compound & space group & case & measured & method & remark & result \\
\hline
Ga2O3 & R-3 & - & Ga2O3 (C2/m): formation enthalpy = -1079 kJ/mol & MS2 & doubtful: it includes the strain energy of another functional's geometry & E$_{form}$ -1.82 eV/atom \\
half-Heusler LiMgAs & - & +1.5% [001] uniaxial strain & - & GGA-PBE & without LO-TO splitting & ω$_{max}$(Γ) 314 cm^-1 \\
monoclinic Pb$_2$SnO$_3$ & P2$_1$/m, monoclinic & -2.4% [100] uniaxial strain & - & rev-vdW-DF2 & - & electron band mass 0.30 m₀ \\
Nb2CN & R-3m & - & - & GGA-PBEsol & - & theoretical density 8.122 g/cc; nearest-neighbor distance averaged over all atoms 2.187 Å \\
rhombohedral Fe$_2$S$_3$O$_{12}$ & - & ε$_{biax}$ = -2% in the (0001) plane & - & GGA-PBEsol & - & magnetization M 0.59 μ_B/atom \\
Cd$_2$FeO$_6$ & - & 2D sheet & - & GGA-PBEsol & doubtful: the run may have ended in a false, metastable or unconverged electronic or spin state & DOS within ~0.2 eV of E$_F$ 1.121 states/eV per atom; DOS spin polarization near E$_F$ 6.23 %; highest spin magnetic moment among all atomic sites 2.279 μ_B \\
TiW & Pm-3m & - & - & GGA-PBE & without LO-TO splitting & ω$_{max}$(Γ) 238 cm^-1 \\
tetragonal manganese gallium nitride (Mn$_3$GaN) & P4/mmm, tetragonal & - & Mn3GaN (cubic, Pm-3m): ordered moment = 2.34 μB (for Mn, 4.2 K) & GGA-PBEsol & not the ground state & DOS within ~0.4 eV of E$_F$ 0.913 states/eV per atom; highest spin magnetic moment among all atomic sites 1.513 μ_B \\
rhombohedral AlBNAs & R3m, rhombohedral & - & - & GGA-PBEsol & without LO-TO splitting & ω$_{max}$(Γ) 863 cm^-1 \\
ZrGeTe & P4/nmm & +2.4% uniaxial strain along [001] & unstrained ZrGeTe (P4/nmm): volume = 21.42 Å³/atom (diffraction) & DFT-LDA & - & cell volume per atom 20.8 A^3/atom \\
cubic perovskite cesium calcium fluoride & - & - & - & GGA-PBEsol & - & Poisson's ratio ν$_H$ in the Hill approximation 0.269; longitudinal sound velocity v$_l$ (polycrystalline) 4.702 km/s; polycrystalline transverse sound velocity 2.642 km/s; θ$_D$ from the mean sound velocity 332.9 K \\
tetragonal Sr$_3$HfTi$_2$O$_9$ & P4/mmm, tetragonal & under 5 GPa pressure & - & GGA-PBEsol & - & relative change in volume ΔV/V$_0$ -2.588 % \\